Simulation summary

Within r2SCAN, CaCuSe2 (P4/mmm) is found to have a volume of 23.0 Å³/atom. Within PET-MAD-S 1.6 (machine-learned potential), hafnium disilicide (P6/mmm) is found to have a volume of 16.0 Å³/atom. In experiments on HfSi2 (Cmcm), the volume is 16.23 Å³/atom (diffraction). Within PBE, MgSn2O3 (Cmc21) is found to have a volume of 17.9 Å³/atom. delafossite copper(I) aluminate (R$\bar{3}$m) (-1.2% equibiaxial strain in (0001)) was studied in PBE, where its volume equals 10.1 Å³/atom. When unstrained CuAlO2 (R-3m) is measured, the volume is 10.04 Å³/atom (diffraction). Within r2SCAN, ThCu2H2 (P6/mmm) is found to have a volume of 12.3 Å³/atom. Within PBE, TlIn$_3$SbBi$_3$ (Amm2) (-1.5% equibiaxial strain in (001)) is found to have a volume of 30.6 Å³/atom. Cu$_2$ZnPbO$_4$ (P$\bar{3}$m1) was studied in SevenNet-l3i5 (machine-learned potential), where its volume equals 14.7 Å³/atom. Within PBE, CoAg (Fdd2) is found to have a volume of 14.5 Å³/atom. Within MACE-MPA-0 (machine-learned potential), La$_3$GdPt$_4$Bi$_4$ (P$\bar{4}$3m) (-0.75% strain applied along the [001] axis) is found to have a volume of 27.3 Å³/atom. GaAlPAs (Pmm2) was studied in PET-OMAD-S (machine-learned potential), where its volume equals 21.5 Å³/atom. Within LDA, Cd2SSe (P4/mmm) (at 4 GPa) is found to have a volume of 19.6 Å³/atom. Within PBEsol, Ti$_6$CN$_5$ (P2/m) (-3% strain applied along the [010] axis) is found to have a volume of 9.3 Å³/atom.